Q: What does MACE-MPA-0 (machine-learned potential) give for Ni6PbSb (P4/mmm, tetragonal)?
A: The volume is 13 Å³ per atom.

In the lab, Ag2O (Pn-3m) shows a volume of 17.98 Å³/atom (diffraction).
Task: estimate the LDA result for hexagonal Ag2O (P-3m1, trigonal).
Answer: volume 13 Å³ per atom

Task: estimate the LDA result for ordered In0.75Ga0.25Te0.5Se0.5 (F222, orthorhombic) (under 1.5 GPa).
Answer: volume 26 Å³ per atom

Measurements on Be (P63/mmc) find a volume of 8.11 Å³/atom (diffraction).
Task: estimate the PBE result for Be (P63/mmc, hexagonal).
Answer: volume 8 Å³ per atom

Q: What does PBE give for ordered Ta0.5Nb0.5O2 (Cmmm, orthorhombic) (under 3 GPa)?
A: The volume is 12 Å³ per atom.

Q: What does PBEsol give for Sr2HfRuO6 (I4/m)?
A: The volume is 13 Å³ per atom.

Task: estimate the PBEsol result for ordered KSn0.5Ge0.5Cl3 (P4/mmm, tetragonal).
Answer: volume 30 Å³ per atom

Task: estimate the PBEsol result for ordered Hf0.5Ti0.5VO4 (Cmm2, orthorhombic) (biaxially strained by -1% in the (010) plane).
Answer: volume 10 Å³ per atom

Q: What does PBE give for ordered InGa0.5Al0.5S3 (R3, rhombohedral)?
A: The volume is 20 Å³ per atom.

Task: estimate the PW91 result for NaMg (Pmmn).
Answer: volume 28 Å³ per atom

Q: What does PBEsol give for Ca5As3H (P63/mcm, hexagonal)?
A: The volume is 22 Å³ per atom.

Q: What does PBEsol give for ordered W0.5Mo0.5O3 (P4mm, tetragonal) (biaxially strained by -1% in the (001) plane)?
A: The volume is 14 Å³ per atom.

Q: What does PBE give for Pb3ZrTi2O9 (Pmm2, orthorhombic)?
A: The volume is 14 Å³ per atom.

When EuMg2Bi2 (P-3m1) is measured, the volume is 30.90 Å³/atom (173 K, diffraction).
Task: estimate the PBEsol result for EuMg2Bi2 (P-3m1, trigonal).
Answer: volume 30 Å³ per atom

Task: estimate the r²SCAN result for ordered Ga0.5Al0.5N (P3m1, trigonal).
Answer: volume 11 Å³ per atom

Experimentally, NaS (R-3m) has a volume of 26.23 Å³/atom (diffraction).
Q: What does CHGNet 0.3.0 (machine-learned potential) give for beta-NaS (P63/mmc, hexagonal)?
A: The volume is 23 Å³ per atom.

When Co (Fm-3m) is measured, the volume is 11.13 Å³/atom (diffraction).
Task: estimate the r2SCAN+rVV10 result for dhcp Co.
Answer: volume 11 Å³ per atom

Task: estimate the rev-vdW-DF2 result for Ge4SSe3 (Pmm2).
Answer: volume 22 Å³ per atom

Task: estimate the GFN1-xTB (tight binding) result for Sn3Si7 (R3m) (-0.8% biaxial strain in the (0001) plane).
Answer: volume 24 Å³ per atom

Task: estimate the PBE+D3(BJ) result for Mo3ReS8 (Imm2) (at 3 GPa).
Answer: volume 16 Å³ per atom

As measured, PtIn2 (Fm-3m) has a volume of 21.48 Å³/atom (diffraction).
Q: What does PET-OMAD-S (machine-learned potential) give for PtIn2 (Fm-3m)?
A: The volume is 22 Å³ per atom.

Task: estimate the PBEsol result for Mn3Fe3Sn2 (P4mm, tetragonal).
Answer: volume 13 Å³ per atom

Q: What does MACE-MPA-0 (machine-learned potential) give for Pb2TiSnO6 (P4/mmm, tetragonal)?
A: The volume is 13 Å³ per atom.

As measured, unstrained Ba2CaMoO6 (Fm-3m) has a volume of 14.71 Å³/atom (diffraction).
Q: What does PBE give for double perovskite Ba2CaMoO6 (biaxially strained by +1.5% in the (001) plane)?
A: The volume is 15 Å³ per atom.